Simulation summary

- ditantalum pentoxide (Ta2O5) in Pbam: SevenNet-0 (machine-learned potential) volume per atom 18.6 Å³/atom [measured: Ta2O5 (Pmmm): volume 12.73 Å³/atom (diffraction)]
- InAl2Sb3 in P3m1, on the lattice of InGa2Sb3: DFT-PBE mean nearest-neighbour (NN) spacing 2.716 angstrom, average distance from the Al site to its 4 nearest neighbors 2.721 angstrom
- ordered CoGa0.5Al0.5 in P4/mmm, +1% uniaxial strain along [110]: DFT-PBEsol a-axis length 2.850 angstrom, c lattice constant 5.615 angstrom, density ρ 7.815 g/cm³, mean nearest-neighbour (NN) spacing 2.446 angstrom, minimum first-shell distance around Ga 2.445 angstrom, maximum distance from Ga to its first-shell neighbors 2.461 angstrom
- ZrPtAl2 in Pmma: DFT-PBEsol density ρ 8.604 g/cm³, mean nearest-neighbour (NN) spacing 2.789 angstrom, a-axis length 5.700 angstrom, b lattice parameter 4.025 angstrom, c lattice constant 5.724 angstrom, average distance from the Zr site to its 12 nearest neighbors 2.856 angstrom
- ordered Hf0.75Zr0.25Se2 in Amm2, -0.5% biaxial strain in the (001) plane: HSE06@PBE computed min. direct gap 1.028 eV
- Mg2Sb3AsO12 in Cmm2: DFT-PBEsol electron effective mass 0.27 m_e
- MnCoNi in P3m1: MEAM (force field) B0 182 GPa
- HgTe in P3221, +1% biaxial strain in the (0001) plane: DFT-PBEsol volume per atom 29.5 Å³/atom [measured: unstrained HgTe (F-43m): volume 33.85 Å³/atom (diffraction)]
- LiSbBr4, two-dimensional crystal: PW91 (remark: doubtful) directionally averaged hole effective mass (harmonic mean) 1.034 m_e
- 4H-zinc monosulfide in P6_3mc, +3% shear strain between [11-20] and [1-100]: DFT-PBEsol computed min. direct gap 2.049 eV [measured: unstrained ZnS (4H, P63mc): band gap 3.85 eV]
- HfSSe in R3m, +2% uniaxial strain along [1-100]: PBE0 computed min. direct gap 1.716 eV
- SnPb3 in P3m1, at 0.5 GPa: DFT (LDA) a-axis length 4.702 angstrom, c lattice constant 7.775 angstrom, density ρ 8.259 g/cm³, mean nearest-neighbour (NN) spacing 2.878 angstrom, minimum first-shell distance around Pb 2.868 angstrom, maximum distance from Pb to its first-shell neighbors 2.935 angstrom
- Ge6Sn2Se7Te in Pm, -1.5% biaxial strain in the (001) plane: DFT-r2SCAN E_strain 2.917 meV/atom, average in-plane stress (σxx + σyy)/2 (tensile > 0) -1.149 GPa
- α-LiH2N in I-4, -4.5% biaxial strain in the (110) plane: DFT-r2SCAN c lattice constant 9.810 angstrom, density ρ 1.298 g/cm³, mean nearest-neighbour (NN) spacing 1.273 angstrom, minimum first-shell distance around H 1.016 angstrom, maximum distance from H to its first-shell neighbors 1.020 angstrom, out-of-plane strain normal to (110) 3.005 % [measured: unstrained LiH2N (tetragonal, I-4): a = 5.034, c = 10.256 Å, density 1.178 g/cm³]
- rhombohedral barium metatitanate, -1.5% uniaxial strain along [0001]: DFT-PBE a-axis length 5.756 angstrom, c lattice constant 6.991 angstrom, density ρ 5.791 g/cm³, mean nearest-neighbour (NN) spacing 2.061 angstrom, minimum first-shell distance around Ba 2.787 angstrom, maximum distance from Ba to its first-shell neighbors 2.940 angstrom [measured: unstrained BaTiO3 (P4mm): density 5800 kg/m³ (literature input to plate model); unstrained BaTiO3 (R3m): a = 5.654, c = 6.954 Å (diffraction)]
- TiWSi4 in F222: MACE-MPA-0 (machine-learned potential) frequency of the lowest Γ-point optical mode (negative values denote imaginary frequencies) 149.4 1/cm
- β-Li2TiO3 in C2/c, +1% biaxial strain in the (100) plane: DFT-PBE directionally averaged hole effective mass (harmonic mean) 1.219 m_e, E_strain 0.875 meV/atom, average in-plane stress (σxx + σyy)/2 (tensile > 0) 1.777 GPa
- WZ aluminium arsenide, on the lattice of GaAs: GFN1-xTB (tight binding) elastic stiffness coefficient c44 21.35 GPa, Hill-averaged Poisson ratio 0.198, polycrystalline longitudinal elastic wave velocity vl 4.416 km/s, shear sound speed (polycrystalline) 2.710 km/s, elastic-constant Debye temperature TD 308.5 K [measured: unstrained AlAs (F-43m): longitudinal speed of sound 5.7 km/s (approximate, derived from GaAs/AlAs superlattice line frequencies with elastic model, along growth axis, Raman folded acoustic phonons); unstrained AlAs (cubic, F-43m): Debye temperature 417 K (300 K); unstrained AlAs (zincblende, F-43m): Poisson's ratio 0.3]
- FeCo2NiB4 in Pm: PET-OMat-S (machine-learned potential) ΔEf -0.34 eV/atom
- manganous sulfide (MnS) in R-3m: DFT (LDA) largest local spin magnetic moment μ_spin 3.928 Bohr magnetons, directionally averaged hole effective mass (harmonic mean) 0.243 m_e [measured: MnS (α, Fm-3m): ordered moment 5 μB (for Mn, 4.2 K)]
- trigonal elemental selenium in P3_221, -0.8% biaxial strain in the (10-10) plane: PET-OMat-S+D3(BJ) (machine-learned potential) (remark: without LO-TO splitting) maximum zone-center phonon frequency (no LO-TO splitting) 209 1/cm [measured: unstrained Se (trigonal, P3121): highest zone-centre phonon 29.5 meV (A1 mode, Raman)]
- InGaAlN3 in P3m1: PET-OMAD-S (machine-learned potential) ΔEf -0.62 eV/atom
- LiNi3Cu3Ga in Amm2: DFT-PBEsol volume per atom 11.3 Å³/atom
- Al5GaAs4Sb2 in P1, +2% biaxial strain in the (100) plane, other dimensions held: DFT-PBE E_strain 8.720 meV/atom, average in-plane stress (σxx + σyy)/2 (tensile > 0) 2.644 GPa